Computed values

[DFT-r2SCAN] Ti2N2O (space group Cmc2_1, No. 36), -1% (100) biaxial strain (remark: doubtful): directional harmonic mean hole mass ⟨1/mh*⟩⁻¹ = 2.091 m₀
[SevenNet-0+D3(BJ) (machine-learned potential)] W2S3Se (space group P-3m1), +2.4% biaxial strain in the (0001) plane: frequency of the lowest Γ-point optical mode (negative values denote imaginary frequencies) = 13.63 cm⁻¹
[DFT-r2SCAN] Fe4N (space group P-43m, No. 215): N(E) within ~0.2 eV of EF = 0.765 states/eV per atom, DOS spin polarization near EF = -60.99 %, maximum site-projected spin moment = 2.423 μB; vs expt.: Fe4N (Pm-3m): ordered moment = 2 μB (for Fe, face-centre site next to N, approximate)
[DFT-r2SCAN] ZrNb3Al2C2 (space group P3m1, No. 156): volume = 15.1 Å^3/atom
[DFT (LDA)] LaBiAl2O6 (space group I-42m), +1.5% uniaxial strain along [100], other dimensions held (remark: doubtful): directional harmonic mean hole mass ⟨1/mh*⟩⁻¹ = 1.494 m₀
[DFT-PBEsol] CdZnSi4O10 (space group Amm2, No. 38): conduction-band effective mass = 0.40 m₀
[DFT-r2SCAN] Sc3C2F (space group P-3m1), P-3m1 order with 17% unlike pairs: heat of formation = -1.21 eV atom⁻¹
[DFT-PBE] Na4CoPd (space group Fmmm, No. 69): magnetic moment = 0.27 μB/atom
[DFT (LDA)] WMoS2Te2 (space group P3m1, No. 156), +1.6% strain along the [1-100] axis, no transverse cell relaxation (remark: doubtful: the gap is so narrow that the bands may be crossed or inverted): calculated electronic band gap = 0.10 eV
[PET-OMat-S (machine-learned potential)] MnFe2Ni (space group P4mm, No. 99): Voigt–Reuss–Hill shear modulus = 91.52 GPa, VRH Young's modulus = 204.2 GPa, second-order elastic constant C11 = 267.1 GPa, second-order elastic constant C12 = -39.06 GPa, second-order elastic constant C13 = 52.87 GPa, second-order elastic constant C33 = 135.0 GPa
[DFT-PBE] Si4GeSn3 (space group Cm), -4.5% biaxial strain in the (001) plane: N(E) within ~0.2 eV of EF = 0.188 states/eV per atom
[DFT-PBE] CaLu2CrO6 (space group R-3, No. 148), at the lattice parameters of CaLa2CrO6: N(E) within ~0.2 eV of EF = 0.543 states/eV per atom, DOS spin polarization near EF = 100 %, maximum site-projected spin moment = 1.815 μB
[DFT-PBEsol] CoNiF4 (space group P2_1/c, No. 14), under uniaxial strain of -1.5% in the [010] direction: cell length a = 5.610 angstrom, lattice constant b = 4.572 angstrom, c = 5.619 angstrom, ρ = 4.849 g/cm³, avg. NN distance rNN = 1.983 angstrom, shortest center-to-vertex distance in the Ni coordination polyhedron = 1.989 angstrom
[DFT-r2SCAN] Sc3AlN4 (space group P-43m, No. 215), under uniaxial strain of +0.75% in the [110] direction (remark: without LO-TO splitting): ω_max(Γ) = 637 cm⁻¹
[DFT-PBEsol] Mg6SSe5 (space group P3m1): Voigt–Reuss–Hill shear modulus = 14.91 GPa, VRH Young's modulus = 40.60 GPa, second-order elastic constant C11 = 70.81 GPa, second-order elastic constant C12 = 41.71 GPa, second-order elastic constant C13 = 36.45 GPa
[PET-MAD-S 1.6 (machine-learned potential)] CoNi3Si8 (space group Pmmm, No. 47), +2% (001) biaxial strain: volume = 13.1 Å^3/atom
[DFT-HSE06] CdCl2-type CoCl2 (space group R-3m), -0.8% uniaxial strain along [11-20]: calculated electronic band gap = 4.14 eV; vs expt.: unstrained CoCl2 (R-3m): optical gap = 3.35 eV (single crystal, charge-transfer absorption edge)
[DFT-PBE] WVO4 (space group Cmmm, No. 65), -0.5% (010) biaxial strain: magnetic moment = 0.35 μB/atom
[DFT-PBE] CuGeO2 (space group P4/nmm), at 2.5 GPa: cell length a = 3.761 angstrom, c = 7.989 angstrom, ρ = 4.943 g/cm³, avg. NN distance rNN = 2.033 angstrom, shortest center-to-vertex distance in the Cu coordination polyhedron = 1.957 angstrom, d_max from Cu to its first coordination shell = 1.957 angstrom
[DFT-PBEsol] 4H-SiC, under uniaxial strain of +1% in the [0001] direction: cell length a = 3.075 angstrom, c = 10.18 angstrom, ρ = 3.197 g/cm³, avg. NN distance rNN = 1.887 angstrom, shortest center-to-vertex distance in the Si coordination polyhedron = 1.886 angstrom, d_max from Si to its first coordination shell = 1.908 angstrom; vs expt.: unstrained SiC (4H, P63mc): a = 3.08 Å (may contain about 1 at% Al, X-ray diffraction), density = 3.21 g/cm³
[PET-MAD-S 1.6+D3(BJ) (machine-learned potential)] TiSnTeSSe2, free-standing 2D crystal, +0.5% in-plane biaxial strain: elastic strain energy = 0.446 meV atom⁻¹, average in-plane stress σ2D (+ tensile, − compressive) = 0.353 N/m
[DFT-PBEsol] Co (space group Fm-3m): ρ = 9.442 g/cm³, avg. NN distance rNN = 2.447 angstrom, cell length a = 3.461 angstrom, mean distance d_avg of the 12 nearest atoms from the Co site = 2.447 angstrom; vs expt.: density = 8.7 g/cm³ (β, fcc (A1), 291 K), a = 3.54 Å (γ, fcc, high-temperature phase)
[r2SCAN+rVV10] CsCl-type MgAu: B0 = 97 GPa
[DFT-PBE] Ge3TiO8 (space group C2/m, No. 12): directional harmonic mean hole mass ⟨1/mh*⟩⁻¹ = 1.530 m₀
[RPBE] WMoN2 (space group P3m1, No. 156), under uniaxial strain of +1% in the [11-20] direction: N(E) within ~0.2 eV of EF = 0.678 states/eV per atom
[DFT-r2SCAN] TiPtP2Cl2 (space group P2/m) (remark: doubtful): N(E) within ~0.2 eV of EF = 0.225 states/eV per atom
[SevenNet-0 (machine-learned potential)] RuIr3O8 (space group R-3, No. 148): volume = 10.0 Å^3/atom
[EAM (force field)] L10 NiFe, initial space group P4/mmm: volume = 11.3 Å^3/atom; vs expt.: volume = 11.49 Å³/atom (diffraction)
[PET-OMat-S (machine-learned potential)] zinc-blende GaP (space group F-43m), -2% biaxial strain in the (001) plane: volume = 20.4 Å^3/atom; vs expt.: unstrained GaP (F-43m): volume = 20.24 Å³/atom (diffraction)
[DFT-r2SCAN] Co3PdB2 (space group Fmm2, No. 42) (remark: doubtful: it includes the strain energy of another functional's geometry): heat of formation = -0.04 eV atom⁻¹
[PET-OMAD-S (machine-learned potential)] In3GaAsSb3 (space group Pmm2, No. 25): Voigt–Reuss–Hill shear modulus = 22.19 GPa, VRH Young's modulus = 57.06 GPa
[DFT (LDA)] Pb3ZrTi2O9 (space group Pmm2, No. 25), +3% (100) biaxial strain: volume = 13.4 Å^3/atom